Simulation summary

Formula	Space group	Case	Method	Volume per atom [A^3/atom]	experimental value
rhombohedral PtNiSi<sub>4</sub>	R-3m, no. 166	-	DFT-PBEsol	14.6	-
nickeline (nickel arsenide)	-	under 4 GPa pressure	DFT-PBEsol	13.6	NiAs (P63/mmc) at ambient pressure: volume = 14.07 Å³/atom (diffraction)
ScYAl2N4	R3m	-	DFT-PBEsol	10.5	-
LaAg	R-3m	-	DFT-r2SCAN	27.8	LaAg (Pm-3m): volume = 26.58 Å³/atom (diffraction)
trigonal AgAl	P-3m1, no. 164	-	SCAN	16.4	AgAl (R-3m): volume = 17.18 Å³/atom (diffraction)
trigonal Hf<sub>2</sub>TaC<sub>2</sub>N	P3m1, no. 156	-	DFT-PBEsol	11.6	-
cubic BaF2	Fm-3m	-2.4% uniaxial strain along [001]	DFT-PBEsol	19.3	unstrained BaF2 (Fm-3m): volume = 19.86 Å³/atom (diffraction)
orthorhombic TaW<sub>2</sub>Mo	Pmmm, no. 47	-	EAM (force field)	16.3	-
trigonal In<sub>2</sub>GaN<sub>3</sub>	P-3m1, no. 164	-	DFT-r2SCAN	11.6	-
tetragonal Li<sub>2</sub>GeN<sub>2</sub>	I4/mmm, no. 139	-	PET-MAD-S 1.6 (machine-learned potential)	14.6	-
Ge3Si	P3m1	-1.5% biaxial strain in the (0001) plane	PET-OMat-S+D3(BJ) (machine-learned potential)	21.6	-
cubic RuNiAl<sub>2</sub>	Fm-3m, no. 225	-	DFT (LDA)	12.2	-
rhombohedral RbBiS<sub>2</sub>	R-3m, no. 166	-	DFT (LDA)	27.5	-
cubic indium(I) chloride	Fm-3m, no. 225	-	DFT-PBEsol	30.7	InCl (P213): volume = 29.56 Å³/atom (diffraction)
trigonal yttrium oxysulfide	-	-	DFT-PBE	16.6	-
rock-salt sodium bromide	-	+1% [001] uniaxial strain	WC	26.5	unstrained NaBr (Fm-3m): volume = 26.65 Å³/atom (305 K, diffraction)